crystal, symmetry, case, functional, remark, result, measured
InGa5Te6, -, two-dimensional (2D) nanosheet, DFT (PBEsol), -, calculated minimum direct band gap 1.423 eV, -
Sc4Co7Ge6, Im-3m, [111] axis strained uniaxially by -0.8%, DFT (r2SCAN), -, mean atomic volume 13.8 Å³/atom, -
FeRu, P4/mmm, -, RPBE, doubtful, average DOS within approximately ±0.2 eV of the Fermi level 1.478 states/eV per atom; mean magnitude of the group velocity on the Fermi surface 4.126 10⁵ m/s, -
ordered Ge0.25Si0.75, P-4m2, -, HSE06@PBE, -, calculated minimum direct band gap 1.161 eV, -
ordered Sn0.125Ge0.625Si0.25, P3m1, [0001] axis strained uniaxially by -1%, DFT (r2SCAN), -, mean atomic volume 23.3 Å³/atom, -
iron diselenide, P-3m1, -, revTPSS, not the ground state, magnetic moment 0.49 μ_B/atom, -
HfZr2GeO8, P-4m2, -, optB88-vdW, -, calculated Eg 1.01 eV, -
B2 NiGa, Pm-3m, -, DFT (PBE), -, average DOS within approximately ±0.2 eV of the Fermi level 0.446 states/eV per atom; mean magnitude of the group velocity on the Fermi surface 7.110 10⁵ m/s; unscreened plasma energy averaged over polarisation directions 7.264 eV; directionally averaged resistivity–mean free path product 7.071 10⁻¹⁶ Ω m², -
rock salt lanthanum monosulfide, -, -, DFT (PBEsol), -, volumetric mass density 5.809 g/cm^3; average nearest-neighbor distance 2.902 Å; a 5.804 Å; average S-site bond length (6 nearest neighbors) 2.902 Å, "density = 5.61 g/cm³ (cubic, 298 K), a = 5.857 Å (rocksalt, powder XRD)"
ordered Hf0.75Ti0.25Si2, C222, +1% isotropic strain within the (001) plane, PET-MAD-S 1.6 (machine-learned potential), -, mean atomic volume 15.8 Å³/atom, -
NbWMo2Se8, Pmm2, -, DFT-LDA, doubtful: it includes the strain energy of another functional's geometry, E_f -0.72 eV per atom, -
L12 MgAg3, Pm-3m, +1.5% biaxial strain in the (001) plane, optB88-vdW, -, mean atomic volume 18.0 Å³/atom, unstrained MgAg3 (Pm-3m): volume = 17.34 Å³/atom (diffraction)